First-principles data

formula  space group  case  method  remark  result  measured
orthorhombic Al2 As1 Ga1 Sb2(1 0 0) surface  Imm2  8.5 Å film  PBEsol  -  ionization energy 4.97 eV  -
tetragonal Ca1 Cl1 P1 Sr1(1 1 0) surface  P4/mmm  6.1 Å film  r2SCAN  -  electron affinity (EA) 2.20 eV  -
VPt3  Pm-3m  -  SevenNet-l3i5 (machine-learned potential)  -  mean atomic volume 15.1 Å³/atom  volume = 14.59 Å³/atom (diffraction)
Bi2 Sb4 Se8 Te1  -  two-dimensional structure  PBE  -  electron affinity (EA) 4.95 eV  -
wurtzite magnesium telluride(101̄0) surface  P6₃mc  8.0 Å film  PBEsol  -  electron affinity (EA) 3.55 eV  -
Na6MnCl8  Fm-3m  neutral Cl vacancy (6-fold site), 30-atom cell  HSE06  -  calculated largest gap near EF 3.276 eV; calculated E_gap (HOMO-LUMO) 0.623 eV; net μ_spin per cell 9 μ_B; largest single-site spin moment (m_max) 4.487 μ_B  -
TiCuAl2  P4/mmm  (110) surface, 8.1 Å film  PBEsol  -  calculated band gap 0.00 eV  -
hexagonal Cl1 Mg2 P1(112̄0) surface  P6̄m2  11.2 Å film  HSE06@PBE  -  ionization energy 5.43 eV  -
rhombohedral ordered MgS₀.₈Se₀.₂(112̄0) surface  R3m  8.1 Å film  r2SCAN  doubtful: it includes the strain energy of another functional's geometry  surface energy 0.63 J m-2  -
monoclinic ordered Hf₀.₅Ti₀.₅O₂  Pc  neutral H interstitial (Hᵢ), 24-atom cell, from the pure elements  TPSS  doubtful: it includes the strain energy of another functional's geometry  formation energy E_f 1.17 eV  -
trigonal N6 Nb1 Ti5  P3̄m1  Zr dopant on a Nb site (Zr_Nb), 1 in 4  PET-OMat-S (machine-learned potential)  -  substitution energy E_sub -1.52 eV  -
tetragonal titanium diantimonide (TiSb₂)  I4/mcm  Cd dopant on a Sb site (Cd_Sb), 1 in 16  PBEsol  -  substitution energy E_sub 1.20 eV  -
rhombohedral C2 Ga1 V1  R3m  neutral C vacancy defect (Va_C) (next to 1 Ga and 3 V), 28-atom cell  PBEsol  doubtful: the moment doesn't fit the electron count, so bands are partly filled on this k-mesh  calculated largest gap near EF 0.310 eV; calculated E_gap (HOMO-LUMO) 0.000 eV  -
VOCl  -  S substituting for Cl in a sheet, 25% S  PBEsol  doubtful  WF 5.25 eV  -
trigonal ordered GaSe₀.₇₅S₀.₂₅  P3m1  P dopant on a Se site (P_Se) (site 2 of 3), 1 in 12  PBE+D3(BJ)  -  calculated largest gap near EF 0.529 eV; calculated E_gap (HOMO-LUMO) 0.000 eV  -
monoclinic Bi1 S2 Sb3 Te4  Cm  -  r2SCAN+D3(BJ)  doubtful: the gap is so narrow that the bands may be inverted  harmonic mean of the directional hole effective masses 0.082 m₀  -
orthorhombic C1 N2 Zr3(0 1 0) surface  Immm  4.6 Å film  PET-OMat-S (machine-learned potential)  -  surface energy 1.34 J m-2  -
ZrN  P63/mmc  neutral C interstitial, 36-atom cell  r2SCAN  -  N(E) within ~0.4 eV of EF 0.260 states/eV per atom  -
monoclinic Ge2 Ni3 Pd1 Si2  Pm  neutral Pd vacancy defect (Vac_Pd), 32-atom cell, from the pure elements  rev-vdW-DF2  doubtful: it includes the strain energy of another functional's geometry  formation energy E_f 1.39 eV  -
tetragonal Bi1 Na3 O4(1 0 0) surface  I4̄2m  7.9 Å film  r2SCAN  -  calculated minimum vertical band gap 1.099 eV  bulk Bi1 Na3 O4 (monoclinic, P2/c): band gap = 2.61 eV (powder)
monoclinic zinc tin trioxide (ZnSnO₃)  C2/m  -  LDA  -  lowest zone-centre optic mode frequency (negative when imaginary) 73.10 cm⁻¹  -
ordered Sn₀.₅Ge₀.₅Se₀.₅S₀.₅  -  two-dimensional structure  r2SCAN+rVV10  -  electron affinity (EA) 4.05 eV  -
CdI2-type hafnium(IV) selenide  -  two-dimensional structure, 1 layer  MACE-MPA-0+D3(BJ) (machine-learned potential)  -  energy of cleavage 0.44 J m-2  -
trigonal ordered Cd₀.₅Hg₀.₅Se₀.₅Te₀.₅(112̄0) surface  P3m1  8.9 Å film  PBE  doubtful: it includes the strain energy of another functional's geometry  surface energy 0.17 J m-2  -
zinc-blende TlBi(1 1 0) surface  -  9.7 Å film  rVV10  doubtful: the cells may differ in a second way, such as a distortion that only some of them made, so their differences needn't come from the stated change  N(E) within ~0.2 eV of EF 0.157 states/eV per atom  -
orthorhombic Fe1 Ni3(1 0 0) surface  Pmmn  6.0 Å film  PBEsol  -  mean nearest-neighbor separation 2.425 angstrom; film thickness (nucleus to nucleus) 3.999 angstrom; shortest interatomic distance 2.420 angstrom  -
titanium trisulphide (TiS₃)  -  two-dimensional structure  r2SCAN  -  unit cell dimension a 3.416 angstrom; lattice constant b 5.038 angstrom; vertical distance between the top and bottom atoms 5.664 angstrom  -
monoclinic manganese thiophosphate (MnPS₃)  C2/m  two-dimensional structure, 2 layers  LDA  not the ground state  magnetic moment 0.98 μB/atom  -
tetragonal Co1 Cu1 P2 Y1(1 0 0) surface  I4̄m2  5.8 Å film  LDA  -  N(E) within ~0.2 eV of EF 0.737 states/eV per atom  -
trigonal Al1 In2 N3  P3m1  -  mBJ  -  calculated largest gap near EF 1.274 eV; calculated E_gap (HOMO-LUMO) 1.274 eV  -
tetragonal N5 Nb4 Ti1(1 1 0) surface  I4/mmm  4.4 Å film  PBE  -  N(E) within ~0.2 eV of EF 0.608 states/eV per atom  -
monoclinic ordered Ga₀.₅Al₀.₅N  Cm  -  SevenNet-l3i5+D3(BJ) (machine-learned potential)  -  mean atomic volume 10.9 Å³/atom  -